First-principles data

Compound  Symmetry  Case  Method  Remark  Result  lab value
Ca3Ag2  Immm  -  HSE06  -  theoretical band gap 0.00 eV  -
C4BiSbO6  Cm  -  HSE06+D3  -  highest zone-centre vibration of the computed cell 1883 cm⁻¹; energy of mixing from C2BiO3 and C2SbO3 in the C2/m structure 2.604 meV/atom  -
LiInF4  Cmmm  on the lattice of LiGaF4  PBEsol  -  theoretical smallest direct gap 4.971 eV  -
Cu2CdSnS2Se2  C2  (001) plane strained biaxially by -0.75%  r²SCAN  -  lowest optical phonon at the zone centre (negative if imaginary) 52.25 cm⁻¹  -
FePd3  I4/mmm  -  HSE06  without LO-TO splitting  highest zone-center phonon 219 cm⁻¹  -
K2PtS2  Cmc2_1  -  vdW-DF3-opt1  -  volume 24.0 Å³ per atom  K2PtS2 (Immm): volume 23.82 Å³/atom (diffraction)
W2CrSi2C5  P3m1  -  r²SCAN  -  theoretical band gap 0.00 eV  -
r-BN  R3m  under 2 GPa  r2SCAN+rVV10  -  lattice constant a 2.498 Å; lattice constant c 9.309 Å; density 2.458 g/cm³; mean distance to the nearest neighbour 1.442 Å; shortest distance from B to its first shell of neighbours 1.442 Å; longest distance from B to its first shell of neighbours 1.442 Å  BN (rhombohedral, R3m) at ambient pressure: a = 2.504, c = 10.01 Å (hexagonal axes), density 2.25 g/cm³
Ga2SbBi  I-42d  at the lattice parameters of In2SbBi  PBEsol  -  density of states within about 0.2 eV of the Fermi level 0.120 states/eV per atom  -
A-type Y2O3  P-3m1  (0001) plane strained biaxially by +1.6%  PBEsol  without LO-TO splitting  highest zone-center phonon 481 cm⁻¹  unstrained Y2O3 (Ia-3): highest zone-centre phonon 592 cm⁻¹ (powder, Raman)
La4Au2Zn5Ag  Fmm2  -  rMS-RPBEl  doubtful: it includes the strain energy of another functional's geometry  formation energy -0.52 eV per atom  -
Ta2Pd  I4/mmm  -  PET-OMat-S (machine-learned potential)  -  lowest optical phonon at the zone centre (negative if imaginary) 84.19 cm⁻¹  -
In2Ga2S5Se  C2  -1.5% uniaxial strain along [100]  MACE-MPA-0 (machine-learned potential)  -  volume 21.2 Å³ per atom  -
BaCd2  Fd-3m  -  SevenNet-0 (machine-learned potential)  -  longitudinal speed of sound in a polycrystal 2.422 km/s; transverse speed of sound in a polycrystal 1.087 km/s; elastic Debye temperature 114.9 K  -
CaSiGeO5  C2/c  -  HSE06  -  theoretical band gap 5.72 eV  -
zinc blende ZnSe  F-43m  -  LDA  -  theoretical band gap 1.28 eV  band gap 2.8 eV (bulk)
MnZnSn2O6  R3  -  rigid-ion Morse (force field)  -  volume 11.7 Å³ per atom  -
rock salt NaCl  Fm-3m  -  SCAN  -  theoretical band gap 5.97 eV  band gap 8.6 eV (298 K)
In2Ga2P3Sb  R3m  -  PBEsol  -  lowest optical phonon at the zone centre (negative if imaginary) 40.68 cm⁻¹  -
AlPO4  P2_1  (001) plane strained biaxially by +1.2%  HSE06  -  theoretical smallest direct gap 7.316 eV; energy relative to the unstrained cell 0.426 meV/atom; mean in-plane stress, positive in tension 0.530 GPa  -
Hf4CN3  P-3m1  -  PBEsol  -  lowest optical phonon at the zone centre (negative if imaginary) 84.78 cm⁻¹; resistivity from phonons at 300 K (in the basal plane) 27.34 μΩ cm; resistivity from phonons at 300 K (along c) 11.55 μΩ cm; electron-phonon coupling constant λ 0.412; electrons' mean free path at 300 K 8.305 nm  -
Rh2PdAl  P4/mmm  on the lattice of Rh2CuAl  PBEsol  -  lowest optical phonon at the zone centre (negative if imaginary) 47.22 cm⁻¹  -
Mg2HgO3  C2/m  -  PBEsol  -  highest zone-centre vibration of the computed cell 694.5 cm⁻¹  -
AgAlGeSe4  I-4  -  MACE-MPA-0 (machine-learned potential)  -  formation energy -0.48 eV per atom  -